DFT results

GGA-PBEsol gives β-NaS (P6$_3$/mmc, hexagonal) a formation energy of -0.85 eV/atom. In experiments on NaS (P63/mmc), the formation enthalpy is -398 kJ/mol for Na2S2, or -1.03 eV/atom (powder, 298.15 K, experimental value quoted from the National Bureau of Standards tables).
MACE-MPA-0 (machine-learned potential) predicts that FeIr$_3$Ni$_3$Ge (P4mm, tetragonal) (remark: not the ground state) has a formation energy of -0.07 eV/atom.
GGA-PBE predicts that HfTaNb$_2$N$_4$ (P3m1, trigonal) (ordered, space group P3m1, 10% unlike pairs) has a formation energy of -1.20 eV/atom.
PET-OMat-S (machine-learned potential) gives Ge$_2$Si$_3$C$_3$Sn$_2$ (R3m, rhombohedral) (remark: doubtful: it includes the strain energy of another functional's geometry) a formation energy of 0.40 eV/atom.